Task: estimate the HSE06 hybrid DFT result for Au4CuSn3 in Pmm2.
Answer: formation enthalpy -0.05 eV per atom

In experiments on Ti (P63/mmc), the band gap is 0 eV (a metal, no gap).
Q: What does PBEsol+SOC give for alpha-Ti in P63/mmc?
A: The calculated band-gap energy is 0.00 eV.

Q: What does r2SCAN meta-GGA give for tetragonal CsK₄CuO₂Se in P4/mmm (+0.75% uniaxial strain along [001])?
A: The E_strained − E_unstrained is 0.271 meV per atom and the uniaxial stress σ (positive in tension) is 0.391 GPa.

Experimentally, Zr4Al3 (P6/mmm) has a resistivity of 105.6 μΩ cm (293 K).
Task: estimate the DFT (PBEsol) result for Zr4Al3 in P6/mmm.
Answer: phonon-limited basal-plane resistivity at room temperature 34.21 micro-ohm cm, c-axis ρ_e-ph at room temperature 16.86 micro-ohm cm, electron-phonon coupling constant λ 0.356 and electron mean free path at room temperature 6.460 nm

Task: estimate the HSE06 hybrid DFT result for monoclinic Hg₃NI₃ in Pm.
Answer: unit-cell edge length a 7.297 angstrom, lattice parameter b 4.150 angstrom, c-axis length 7.390 angstrom, crystallographic density D_x 7.399 g/cm³, avg. NN distance r_NN 2.454 angstrom and angle between the a and c axes of the conventional cell 92.02 deg

Task: estimate the DFT (PBEsol) result for orthorhombic Ag₂SnTe₃ in Cmc2₁.
Answer: formation enthalpy -0.06 eV per atom

Q: What does DFT-LDA give for rhombohedral Sb₄Te₃ in R3̄m (at 1.5 GPa)?
A: The DOS within ~0.2 eV of E_F is 0.095 states/eV per atom.

Task: estimate the MACE-MPA-0 (machine-learned potential) result for Li5PSe in P4/mmm.
Answer: incompressibility 42 GPa

Q: What does DFT (PBEsol) give for CaRhPtO6 in P312?
A: The incompressibility is 105 GPa.

Q: What does r2SCAN meta-GGA give for rhombohedral BaRh₂As in R3̄m (on the lattice of BaRh2Sb)?
A: The avg. NN distance r_NN is 2.771 angstrom and the average As-site bond length (6 nearest neighbors) is 2.637 angstrom.

Q: What does PET-MAD-S 1.6 (machine-learned potential) give for orthorhombic Cs₂CuCl in Cmcm (remark: without LO-TO splitting)?
A: The highest phonon wavenumber at q = 0 (without LO–TO splitting) is 230 cm-1.

Q: What does RPA@r2SCAN give for Ti₂AlC MAX phase in P6₃/mmc?
A: The formation enthalpy is -0.74 eV per atom.

Q: What does r2SCAN meta-GGA give for rock-salt yttrium arsenide in Fm3̄m?
A: The Hill-averaged shear modulus G_H is 57.18 GPa, the polycrystalline Young's modulus (Hill) is 139.1 GPa, the elastic constant C11 is 189.4 GPa, the elastic constant C12 is 27.85 GPa, the elastic constant C44 is 45.24 GPa and the maximum zone-centre vibrational frequency of the computational cell is 196.4 cm-1.

Task: estimate the GFN1-xTB (tight binding) result for rhombohedral GeC (germanium carbide) in R3m.
Answer: calculated direct band gap 3.016 eV

Q: What does r2SCAN+rVV10 give for trigonal SrMgZn₂Ge₂ in P3̄m1 (-2.4% biaxial strain in the (0001) plane)?
A: The DOS within ~0.2 eV of E_F is 0.113 states/eV per atom, the E_strained − E_unstrained is 13.45 meV per atom and the average in-plane stress (tensile positive) is -4.565 GPa.

Q: What does DFT (PBEsol) give for monoclinic HfTi₃Ru₂Pt₂Sb₄ in C2 (remark: doubtful)?
A: The static k value is 27.8.